First-principles data

formula & symmetry & system & method & remark & result & measured \\
\hline
trigonal In2Ga2SSe3 & P3m1 & substitutional arsenic on the selenium site (AsSe) (site 2 of 3), 8.33% As-doped & vdW-DF-cx & doubtful & net spin moment of the cell 0.359 μB; largest spin moment on one atom 0.058 μB & - \\
monoclinic Ga3AlPAs3 (010) & Cm & 6.0 Å thick film & HSE06@PBE & - & calculated band gap 0.94 eV & - \\
CuTe & - & sheet & rev-vdW-DF2 & - & density of states within about 0.4 eV of the Fermi level 0.369 states/eV per atom & - \\
InAl3NAs3 & Cm & neutral As vacancy (site 1 of 2), 32-atom cell & PBEsol & - & mean outward shift of the defect site's first shell of neighbours 0.097 Å; largest shift of a host atom 1.542 Å & - \\
orthorhombic ordered TaSi0.5Ge0.5 & Imm2 & substitutional gallium on the silicon site (GaSi), 1-in-8 replacement & r²SCAN & - & substitution energy 0.25 eV & - \\
TaSi2 & - & (001) film, about 9 Å thick & revPBE & - & work function 4.23 eV & - \\
cubic SrB6 (311) & Pm-3m & 5.0 Å thick film & PBEsol+D3 & doubtful: the gap is so narrow that the bands may be crossed or inverted & calculated band gap 0.14 eV & bulk SrB6 (cubic hexaboride (CaB6 type), Pm-3m): band gap 1.0 eV (20 K, ARPES) \\
orthorhombic Al3PAs2 & Imm2 & - & HSE06@PBE & - & calculated widest gap near the Fermi level 2.127 eV; calculated gap between filled and empty levels 2.127 eV & - \\
monoclinic Y2GaSc9N12 & C2/m & - & r2SCANh & - & calculated band gap 1.23 eV & - \\
cubic Cu2O (111) & Pn-3m & 9.9 Å thick film & PBE & - & mean distance to the nearest neighbour 1.858 Å; distance between the film's outermost nuclei 8.848 Å; shortest distance between two atoms 1.830 Å & - \\
orthorhombic Cs2Au2Br3Cl3 (110) & Fmm2 & 4.0 Å thick film & PBE & doubtful: the k-mesh, or the interpolation on it, may be too coarse & electron affinity 4.93 eV & - \\
Al3As2Sb & P3m1 & neutral Al interstitial, 48-atom cell, from the pure elements & PBE+D3(BJ) & doubtful: it includes the strain energy of another functional's geometry & formation energy 2.10 eV & - \\
LaPtInSi2 & Pmm2 & - & rev-vdW-DF2 & - & density of states within about 0.4 eV of the Fermi level 0.321 states/eV per atom & - \\
Te & Pm-3m & - & PBE & - & density of states within about 0.2 eV of the Fermi level 0.581 states/eV per atom; mean Fermi velocity 15.46 10⁵ m/s & - \\
B2 NiAl & - & - & MACE-MPA-0 (machine-learned potential) & - & volume 12.0 Å³/atom & volume 11.96 Å³/atom (diffraction) \\
Ni3O4 & Fd-3m & - & r²SCAN & - & density of states within about 0.4 eV of the Fermi level 0.601 states/eV per atom & - \\